Calculated properties

According to PET-OMat-S+D3(BJ) (machine-learned potential), Te4As3PI4 (space group P3m1) (+2.4% uniaxial strain along [1-100]) (remark: without LO-TO splitting) has a highest optical phonon frequency at Γ of 258 cm-1.
According to DFT (r2SCAN), F1 Mg1 O1 (space group C2/m) (remark: without LO-TO splitting) has a highest optical phonon frequency at Γ of 996 cm-1.
At the PET-MAD-S 1.6+D3(BJ) (machine-learned potential) level, CuAu-ordered copper indium sulfide (-1% isotropic strain within the (001) plane) (remark: without LO-TO splitting) shows a highest optical phonon frequency at Γ of 316 cm-1. When unstrained CuInS2 (I-42d) is measured, the highest zone-centre phonon is 328 cm⁻¹ (infrared spectroscopy).
At the DFT (PBEsol) level, Cs5 Cu1 O2 Te1 (space group P4/mmm) (remark: without LO-TO splitting) shows a highest optical phonon frequency at Γ of 608 cm-1.
At the SevenNet-0 (machine-learned potential) level, Al1 As3 Ga7 N5 (space group P3m1) (remark: without LO-TO splitting) shows a highest optical phonon frequency at Γ of 469 cm-1.
At the DFT (r2SCAN) level, Al2 As2 Ga1 Sb1 (space group Pm) (remark: without LO-TO splitting) shows a highest optical phonon frequency at Γ of 365 cm-1.
At the DFT (PBEsol) level, As2 Bi4 Se3 Te1 (space group Cm) (remark: without LO-TO splitting) shows a highest optical phonon frequency at Γ of 234 cm-1.
According to DFT (PBEsol), Ag1 Pd2 Sb1 (space group Fm-3m) (remark: without LO-TO splitting) has a highest optical phonon frequency at Γ of 159 cm-1.
At the PET-MAD-S 1.6 (machine-learned potential) level, Cu1 Pd1 Sc1 Sn1 (space group F-43m) (remark: without LO-TO splitting) shows a highest optical phonon frequency at Γ of 209 cm-1.
According to DFT (r2SCAN), Cu2 Mg1 Se3 Si1 Te1 (space group Cm) (remark: without LO-TO splitting) has a highest optical phonon frequency at Γ of 395 cm-1.
According to DFT (PBEsol), BaCaRh2Ge2 (space group P4mm) (remark: without LO-TO splitting) has a highest optical phonon frequency at Γ of 252 cm-1.
According to DFT (r2SCAN), O6 Pb2 Sc1 Ta1 (space group Amm2) (remark: without LO-TO splitting) has a highest optical phonon frequency at Γ of 750 cm-1. Measurements on O6 Pb2 Sc1 Ta1 (Fm-3m) find a highest zone-centre phonon of 823 cm⁻¹ (single crystal, Raman scattering).
At the HISS level, F4 Sb1 Tl1 (space group C2) (+1% isotropic strain within the (001) plane) (remark: without LO-TO splitting) shows a highest optical phonon frequency at Γ of 552 cm-1.
At the DFT (r2SCAN) level, Sr2CuO2I (space group R-3m) (remark: without LO-TO splitting) shows a highest optical phonon frequency at Γ of 651 cm-1.
At the PET-OMAD-S (machine-learned potential) level, Al4 As2 In1 Sb3 (space group I-4m2) (remark: without LO-TO splitting) shows a highest optical phonon frequency at Γ of 341 cm-1.
At the PET-MAD-S 1.6 (machine-learned potential) level, F5 Fr2 Zn1 (space group P4/mmm) (uniaxial strain ε = +1% along [110]) (remark: without LO-TO splitting) shows a highest optical phonon frequency at Γ of 371 cm-1.
According to hybrid DFT (HSE06), Al2 As3 Ga2 Sb1 (space group Pmm2) (-0.75% isotropic strain within the (001) plane) (remark: without LO-TO splitting) has a highest optical phonon frequency at Γ of 385 cm-1.
At the DFT (r2SCAN) level, Ca1 Cu2 O4 (space group I41/a) (remark: without LO-TO splitting) shows a highest optical phonon frequency at Γ of 688 cm-1.
At the PET-MAD-S 1.6 (machine-learned potential) level, Ga1 Ru1 Sr2 (space group R3m) (remark: without LO-TO splitting) shows a highest optical phonon frequency at Γ of 234 cm-1.
At the DFT (PBEsol) level, Ag1 Cu2 P1 Te4 (space group I-42m) (remark: without LO-TO splitting) shows a highest optical phonon frequency at Γ of 298 cm-1.
At the DFT (PBEsol) level, Na3PS3 (space group R3m) (remark: without LO-TO splitting) shows a highest optical phonon frequency at Γ of 448 cm-1.
According to DFT (r2SCAN), Cd2 Mg1 S2 Se1 (space group Imm2) (at a pressure of 3 GPa) (remark: without LO-TO splitting) has a highest optical phonon frequency at Γ of 364 cm-1.
According to DFT (r2SCAN), Al4PAs2Sb (space group I-42m) (remark: without LO-TO splitting) has a highest optical phonon frequency at Γ of 409 cm-1.
At the Tersoff (force field) level, cubic gallium(III) arsenide (uniaxial strain ε = +1.2% along [111]) (remark: without LO-TO splitting) shows a highest optical phonon frequency at Γ of 347 cm-1. Measurements on unstrained GaAs (F-43m) find a highest zone-centre phonon of 269.1 cm⁻¹ (polycrystal, 295 K, micro-Raman).
At the MACE-MPA-0 (machine-learned potential) level, Cu3 Nb1 Ti2 (space group P-6m2) (remark: without LO-TO splitting) shows a highest optical phonon frequency at Γ of 217 cm-1.
At the hybrid DFT (HSE06) level, Pd1 Ru1 Sc2 (space group P4/mmm) (remark: without LO-TO splitting) shows a highest optical phonon frequency at Γ of 337 cm-1.
According to DFT (r2SCAN), Ge1 Li2 Si1 Sr2 (space group P4mm) (remark: without LO-TO splitting) has a highest optical phonon frequency at Γ of 361 cm-1.
At the DFT (r2SCAN) level, cesium hydrogen difluoride (space group R-3m) (remark: doubtful: two programs disagree under PBEsol; without LO-TO splitting) shows a highest optical phonon frequency at Γ of 1320 cm-1.
At the DFT (PBEsol) level, Bi1 Cs1 F6 K2 (space group R3) (at a pressure of 6 GPa) (remark: without LO-TO splitting) shows a highest optical phonon frequency at Γ of 445 cm-1.
According to DFT (r2SCAN), Hf4O (space group Pm-3m) (remark: without LO-TO splitting) has a highest optical phonon frequency at Γ of 442 cm-1.
At the DFT (PBEsol) level, Al1 Ga2 N3 (space group I-4m2) (uniaxial strain ε = -0.8% along [110]) (remark: without LO-TO splitting) shows a highest optical phonon frequency at Γ of 737 cm-1.
At the DFT (LDA) level, Cu2 Ti1 (space group P6/mmm) (remark: without LO-TO splitting) shows a highest optical phonon frequency at Γ of 254 cm-1.